Simulation summary

Task: estimate the vdW-DF3-opt2 result for h-TbInO₃.
Answer: E_form -2.8 eV/atom

Q: What does MS2 give for CrCl₂ (Pnnm)?
A: The cell volume per atom is 24 Å³ per atom.
Experiment gives it a volume of 22.88 Å³/atom (diffraction).